Computed values

- trigonal selenium [P3_121, #152], biaxially strained by +3% in the (0001) plane: PET-OMat-S+D3(BJ) (machine-learned potential) average volume per atom 26.4 Å³/atom; vs expt.: unstrained Se (P3221): volume 27.10 Å³/atom (diffraction)
- zirconium silicon telluride [P4/nmm, #129]: HSE06+D3(BJ) (remark: doubtful: it relaxed to a cell whose proportions differ from the given one's by over 8%) average volume per atom 19.9 Å³/atom; vs expt.: volume 21.66 Å³/atom (295 K, diffraction)
- ordered Rb0.5Na0.5MgAs [P4mm, #99]: PET-OMat-S (machine-learned potential) average volume per atom 27.7 Å³/atom
- ordered Ga0.5Al0.5Sb [P3m1, #156]: DFT (PBEsol) average volume per atom 28.8 Å³/atom
- AuAl [P6/mmm]: r²SCAN-L average volume per atom 19.6 Å³/atom
- ordered Cs0.75Rb0.25I [Cmmm, #65]: r2SCAN meta-GGA average volume per atom 57.0 Å³/atom
- Co3Hf2Ir [R-3m, #166]: r²SCAN+rVV10 (remark: doubtful: the cells may be in different spin or electronic states, so their differences needn't come from the stated change) average volume per atom 14.4 Å³/atom
- AlAu2La [R-3m, #166]: DFT-LDA average volume per atom 21.6 Å³/atom